Crystal  Symmetry  System  Theory  Remark  Result  measured
RbNaBeF4  P6_3  -  PBEsol+D3(BJ)  -  mean atomic volume 16 Å³ per atom  -
Heusler LuCu2In (110)  -  9.1 Å thick  PBE+D3(BJ)  -  mean density of states in a window of roughly ±0.2 eV centred on EF 0.500 states/eV per atom  -
W2SSe3  P3m1  neutral Se-on-W antisite (next to 6 Se), 24-atom cell  LDA  doubtful  total spin moment ms of the cell 0.125 μ_B; largest single-site spin moment (m_max) 0.023 μ_B  -
GeSi11  P3m1  germanium-site arsenic (As_Ge), substituted fraction x = 1/4  PBEsol  -  calculated electronic gap between occupied and empty levels 0.000 eV  -
CdHgSSe  R3m  neutral Hg vacancy, 28-atom cell  PBE  doubtful  total spin moment ms of the cell 0.457 μ_B; largest single-site spin moment (m_max) 0.044 μ_B  -
LaLuRh6B4  P6/mmm  neutral lutetium antisite on the rhodium site (Lu_Rh), 36-atom cell, chemical potentials of the pure elements  MACE-MPA-0 (machine-learned potential)  -  E_form 1.9 eV  -
Sn2S2SeTe  P3m1  tellurium-site antimony (Sb_Te), biaxially strained by +1% in the ordered crystal's own (0001) plane, 1 out of 4  PBE+D3(BJ)  -  a 3.837 Å; c-axis length 11.92 Å; average bond length at the dopant site (3 nearest neighbors) 3.024 Å; change in average atomic volume -0.113 %  -
titanium dioxide(B)  -  -  PBEsol  -  a 12.17 Å; lattice constant b 3.733 Å; c-axis length 6.535 Å; crystal density 3.737 g/cm3; ⟨dNN⟩ 1.851 Å; lattice angle β of the conventional cell 107.0 deg  a = 12.179, b = 3.741, c = 6.525 Å (powder, diffraction, on the paper's own axes), density = 3.73 g/cm³ (TiO2(B), monoclinic)
Cs2CuNbSe4  Fddd  copper-site zinc (Zn_Cu), Zn doping level: 16.7%  PBE  doubtful  total spin moment ms of the cell 0.000 μ_B; largest single-site spin moment (m_max) 0.000 μ_B  -
ZrO2  P42/nmc  (100) surface, 9.0 Å film  RPBE  -  electron affinity 1.7 eV  ZrO2 (phase not stated): electron affinity = 2.5 eV
Cd2SSe  P4/nmm  Cl substituting for S, 1 in 8  PET-OMat-S (machine-learned potential)  doubtful: it includes the strain energy of another functional's geometry  substitution energy -1.1 eV  -
WMoGeSi3 (010)  Amm2  9.1 Å thick  r2SCAN  -  ⟨dNN⟩ 2.531 Å; distance between the top and bottom atomic planes of the slab 7.286 Å; minimum atomic pair distance r_min 2.474 Å  -
rock-salt LuBi  Fm-3m  (001) surface, 6.2 Å film  PET-OMAD-S (machine-learned potential)  -  surface formation energy 0.3 J/m²  -
wurtzite AlN  P63mc  (11-20) surface, 7.8 Å film  LDA  -  IP 5.9 eV  AlN (P63mc): ionisation energy = 9.5 eV (air-exposed epitaxial film, unchanged after sputter and anneal, synchrotron ARUPS)
HfSSe  P3m1  two-dimensional (2D) nanosheet, 4 monolayers  PBE+D3(BJ)  -  electron affinity 5.1 eV  -
MnVO4 (100)  Cmmm  6.3 Å thick  RPBE  -  surface formation energy 0.4 J/m²  -